cadmium phosphorus triselenide (R-3) by r²SCAN+rVV10 → elastic shear modulus 16.4 GPa, Young's modulus E 41.2 GPa, negative ratio of transverse to axial strain 0.26, mass per unit volume 5.09 g/cm³, hydrostatic bulk modulus 23.3 GPa, elastic anisotropy (universal index) 2.6; vs expt.: density 5.03 g/cm³ (rhombohedral, experimental density)
CuMg2Se3 (P63/mcm) by r2SCAN meta-GGA → elastic shear modulus 21.8 GPa, Young's modulus E 58.5 GPa, negative ratio of transverse to axial strain 0.34, mass per unit volume 4.55 g/cm³, hydrostatic bulk modulus 61.5 GPa, elastic anisotropy (universal index) 0.46
NiTe2 (P63mc) by r²SCAN+rVV10 → elastic shear modulus 14.8 GPa, Young's modulus E 40.3 GPa, negative ratio of transverse to axial strain 0.36, mass per unit volume 7.44 g/cm³, hydrostatic bulk modulus 44.4 GPa, elastic anisotropy (universal index) 4.9; vs expt.: NiTe2 (CdI2 type, P-3m1): density 7.73 g/cm³; NiTe2 (P-3m1): bulk modulus 53.3 GPa (synchrotron powder XRD at room temperature)
Y2MnAl3 (P63/mmc) by r2SCAN meta-GGA → elastic shear modulus 64.2 GPa, Young's modulus E 151 GPa, negative ratio of transverse to axial strain 0.18, mass per unit volume 4.31 g/cm³, hydrostatic bulk modulus 78.8 GPa, elastic anisotropy (universal index) 0.00